GGA-PBEsol gives a (110) slab of Li₂GeO₃ (lithium metagermanate) (Cmc2₁, orthorhombic) (d_slab = 4.8 Å) a calculated Eg (direct) of 3.441 eV. Experiment gives bulk Li2GeO3 (Cmc21) an optical gap of 6.0 eV. AM05 gives the ilmenite-type lithium tantalate(11-20) surface (d_slab = 7.9 Å) a calculated Eg (direct) of 4.166 eV. Measurements on bulk LiTaO3 (R3c) find a smallest direct gap of 4.9 eV (298 K). PBE+D3(BJ) gives an ultrathin sheet of SnSSe (Cm, monoclinic) (2-layer slab) a calculated Eg (direct) of 0.815 eV. GGA-PBEsol predicts that Cd2ZnS2Se (I-4m2) has a calculated Eg (direct) of 0.946 eV. r2SCAN+D3(BJ) predicts that a (11-20) slab of LiGaSe₂ (lithium gallium selenide) (R3m, rhombohedral) (d_slab = 12.2 Å) has a calculated Eg (direct) of 1.276 eV. In the lab, bulk LiGaSe2 (Pna21) shows a band gap of 3.3 eV (powder, diffuse reflectance). HSE06@PBE gives the B3 zinc oxide(110) surface (d_slab = 8.2 Å) a calculated Eg (direct) of 2.821 eV. In experiments on bulk ZnO (zinc blende, F-43m), the band gap is 3.27 eV. GGA-PBE predicts that the 2H-aluminum nitride(10-10) surface (d_slab = 8.1 Å) has a calculated Eg (direct) of 2.746 eV. As measured, bulk AlN (wurtzite, P63mc) has a band gap of 6.2 eV (298 K). GGA-PBE predicts that the (10-10) surface of In2GaAl3N6 (P31m) (9.9 Å film) has a calculated Eg (direct) of 1.284 eV. DFT-LDA gives a (11-20) slab of GaAl₂P₃ (gallium aluminum phosphide) (P3m1, trigonal) (d_slab = 5.8 Å) a calculated Eg (direct) of 0.493 eV. DFT-LDA gives the (110) surface of GeSiO4 (C2221) (15.0 Å film) a calculated Eg (direct) of 4.188 eV. HSE06 hybrid DFT predicts that the (11-20) surface of Sn3SSeTe (P3m1) (8.5 Å film) has a calculated Eg (direct) of 1.526 eV. HSE06 hybrid DFT predicts that an ultrathin sheet of tetragonal barium tetrafluorostannate (2-layer slab) (remark: doubtful: the step to a band edge, which was taken from another method's bands, may not hold here) has a calculated Eg (direct) of 4.371 eV. DFT-LDA gives an ultrathin sheet of BN (boron nitride) (P-6m2, hexagonal) (1L nanosheet) a calculated Eg (direct) of 4.639 eV. Experiment gives BN (hexagonal (h-BN), P63/mmc) a smallest direct gap of 6.4 eV (film, 300 K, photocurrent spectroscopy). r2SCAN meta-GGA gives BiVC2 (P63mc) (remark: doubtful: the gap is so narrow that the bands may be crossed or inverted) a calculated Eg (direct) of 0.514 eV. r2SCAN meta-GGA predicts that the zinc-blende beryllium sulfide(110) surface (d_slab = 15.5 Å) has a calculated Eg (direct) of 3.832 eV. PBE+D3(BJ) predicts that the (10-10) surface of wurtzite CdSe (P63mc) (11.4 Å film) has a calculated Eg (direct) of 1.223 eV. As measured, bulk CdSe (P63mc) has a band gap of 1.7 eV (bulk). HSE03 predicts that an ultrathin sheet of PtS₂ (platinum disulfide) (P-3m1, trigonal) (2-layer slab) has a calculated Eg (direct) of 1.766 eV. GGA-PBE gives the titanium dioxide-II(010) surface (d_slab = 8.4 Å) a calculated Eg (direct) of 2.611 eV. When bulk TiO2 (anatase, I41/amd) is measured, the smallest direct gap is 3.5 eV. HSE06@PBE gives a (100) slab of HfGeO₄ (hafnium germanate) (I-4m2, tetragonal) (d_slab = 5.8 Å) a calculated Eg (direct) of 4.219 eV. HSE06 hybrid DFT gives the cubic sodium bismuthide(110) surface (d_slab = 10.8 Å) a calculated Eg (direct) of 0.218 eV. Experimentally, Na3Bi (6-layer polytype, P63/mmc) has a band gap of 0.07 eV (film, 4 layers, 4.5 K, scanning tunnelling spectroscopy). PBE0@PBE predicts that ordered AlP₀.₅As₀.₅ (Cm, monoclinic) has a calculated Eg (direct) of 3.129 eV. HSE06@PBE gives the SiCO₄(110) surface (C222₁, orthorhombic) (d_slab = 13.3 Å) a calculated Eg (direct) of 5.160 eV. r2SCAN meta-GGA gives a sheet of Sb4Se3Te3 (P2/m) (1 layer) a calculated Eg (direct) of 0.669 eV. rev-vdW-DF2 gives an ultrathin sheet of PtSSe (C2/m, monoclinic) (3-layer slab) a calculated Eg (direct) of 0.664 eV. PBEsol+D3(BJ) predicts that a sheet of Sb2Te3 (R-3m) (3 layers) has a calculated Eg (direct) of 0.285 eV. HSE03 gives a (110) slab of TlPbI₃ (thallium lead iodide) (Cmcm, orthorhombic) (d_slab = 13.1 Å) a calculated Eg (direct) of 2.884 eV. Measurements on bulk TlPbI3 (Cmcm) find a band gap of 2.3 eV. HSE06@PBE predicts that ordered WSe₁.₅S₀.₅ (Cm, monoclinic) has a calculated Eg (direct) of 1.789 eV. r2SCAN meta-GGA gives the In₂GaAs₂Sb(100) surface (Imm2, orthorhombic) (d_slab = 6.5 Å) a calculated Eg (direct) of 1.022 eV. GGA-PBEsol gives the GeTiO₄(100) surface (Cmmm, orthorhombic) (d_slab = 9.6 Å) a calculated Eg (direct) of 1.117 eV. HSE06@PBE gives ordered Cd₀.₅Zn₀.₅S (P3m1, trigonal) a calculated Eg (direct) of 2.267 eV. HSE06@PBE gives an ultrathin sheet of α-germanium selenide (1L nanosheet) a calculated Eg (direct) of 1.495 eV. As measured, GeSe (Pnma) has a smallest direct gap of 1.52 eV (nanostructure, 4 layers, diffuse reflectance). HSE06 hybrid DFT predicts that a (100) slab of Sr₂Ca₂Bi₂O (strontium calcium bismuth oxide) (Imm2, orthorhombic) (d_slab = 4.8 Å) has a calculated Eg (direct) of 0.973 eV.